DFT results

| compound | lab value | method | atomic volume [Å³ per atom] |
|---|---|---|---|
| D019 Ti3Al | volume = 16.72 Å³/atom (300 K, diffraction) | SevenNet-l3i5 (machine-learned potential) | 16.7 |